Calculations on the Ba-Mg-La-Mn compound BaMg₂LaMn (P4/mmm) with AM05 yield a formation energy from the elements of 0.25 eV/atom.
Calculations on cotunnite (lead chloride) (shear strain of +2.25% between the [010] and [100] directions) with DFT (LDA) yield a hole effective mass (harmonic mean over directions) of 2.037 m₀.
With DFT-r2SCAN, we obtain for MgTi2O4 (Cmcm) a cell length a of 2.879 Å, a unit-cell edge length b of 9.580 Å, a c lattice constant of 9.919 Å, a crystal density of 4.469 g/cm³, an average nearest-neighbor distance of 2.028 Å and a minimum first-shell distance around Mg of 2.058 Å. As measured, MgTi2O4 (spinel, Fd-3m) has a density of 4.05 g/cm³ (pycnometry).
Calculations on the Mn-Au-Pd compound Mn₂Au₄Pd₃ (C2/m) (in the unit cell of Mn₂Au₄Cu₃) with DFT-HSE06 yield a DOS near EF (about ±0.2 eV) of 0.278 states/eV per atom, a spin polarization near EF of -10.33 % and a maximum atom-resolved spin moment of 4.481 μ_B.
With rSCAN, we obtain for rubidium yttrium thallium selenide (RbY₂TlSe₄) (P6̄m2) a cell volume per atom of 29.8 Å³ per atom.
Calculations on Ga2In2B2AsSb5 (Pmm2) with MS-PBEl yield a DOS near EF (about ±0.4 eV) of 0.046 states/eV per atom.
Calculations on the Ni-Au-Cu-Sn compound Ni₃AuCu₂Sn₂ (Amm2) (+3% axial strain in the [001] direction) with DFT-r2SCAN yield a d_max from Cu to its first coordination shell of 3.079 Å and a mean transverse normal strain of -1.007 %.
Calculations on SnIrSSe₃ (Pm) with rVV10 (remark: without LO-TO splitting) yield an ω_max(Γ) of 275 1/cm.
Calculations on C7H7IN2S (P-1) (at 2 GPa) with PBEsol+D3(BJ) yield a calculated energy band gap of 2.86 eV.
Calculations on MgSc3O (Cmcm) with DFT-r2SCAN yield a DOS near EF (about ±0.2 eV) of 0.681 states/eV per atom.
Calculations on the Ti-Cu-Al compound TiCu₂Al (P6₃/mmc) with EAM (force field) yield a cell volume per atom of 15.5 Å³ per atom. When TiCu2Al (Fm-3m) is measured, the volume is 13.66 Å³/atom (diffraction).
With DFT-PBEsol, we obtain for zinc tungsten sulfide (ZnWS₄) (P2/c) (remark: without LO-TO splitting) an ω_max(Γ) of 445 1/cm.
Calculations on InAl₄As₄Sb (R3m) (biaxially strained by -0.5% in the (0001) plane) with DFT-HSE06 yield an electron band mass of 0.11 m₀.
Calculations on cobalt nickel selenide (CoNi₃Se₄) (P4̄3m) (biaxially strained by -0.5% in the (110) plane) with mBEEF yield a DOS near EF (about ±0.2 eV) of 0.625 states/eV per atom, a spin polarization near EF of 44.70 % and a maximum atom-resolved spin moment of 1.488 μ_B.
Calculations on Li₂HgGeS₂Se₂ (Fmm2) with DFT-HSE06 yield a Debye temperature (elastic) of 231.3 K.
With r2SCAN+D3(BJ), we obtain for C₇H₃F₂N (P2₁/m) (at a pressure of 1 GPa) a d_max from N to its first coordination shell of 1.156 Å and a relative change in volume ΔV/V0 of -6.819 %.
With PET-OMat-S (machine-learned potential), we obtain for Fe6CdSi (R-3m) a K0 of 51 GPa.
Calculations on CrGa (Pm-3m) (-0.8% uniaxial strain along [111]) with DFT-r2SCAN yield a cell volume per atom of 14.7 Å³ per atom. Experimentally, unstrained CrGa (R-3m) has a volume of 13.78 Å³/atom (diffraction).
Calculations on palladium silver selenide (Pd₅AgSe) (P4/mmm) with HISS yield a calculated energy band gap of 0.00 eV.
With MACE-MPA-0 (machine-learned potential), we obtain for hafnium cobalt silicide (HfCoSi) (Pnma) (biaxially strained by -1% in the (010) plane) a cell volume per atom of 14.4 Å³ per atom.
Calculations on Ge3Si (Pmma) with TASK yield a calculated energy band gap of 0.89 eV.
Calculations on orthorhombic strontium molybdate(IV) (biaxially strained by -0.8% in the (001) plane) with DFT-r2SCAN yield a cell length a of 5.570 Å, a unit-cell edge length b of 7.877 Å, a c lattice constant of 5.660 Å, a crystal density of 6.194 g/cm³, an average nearest-neighbor distance of 2.125 Å and a d_max from Sr to its first coordination shell of 2.955 Å. Experiment gives unstrained SrMoO3 (perovskite, Pm-3m) a density of 6.12 g/cm³ (from unit-cell volume).
With PET-OMat-S (machine-learned potential), we obtain for the Fe-Pt-Mn compound FePt₂Mn (Pmmm) (remark: not the ground state) a cell volume per atom of 14.4 Å³ per atom.
Calculations on Sm₄SbSe₃ (I4/mmm) (biaxially strained by -3% in the (001) plane) with DFT-HSE06 (remark: doubtful: the cells may be in different spin or electronic states, so their differences needn't come from the stated change) yield a magnetization M of 2.88 μB per atom.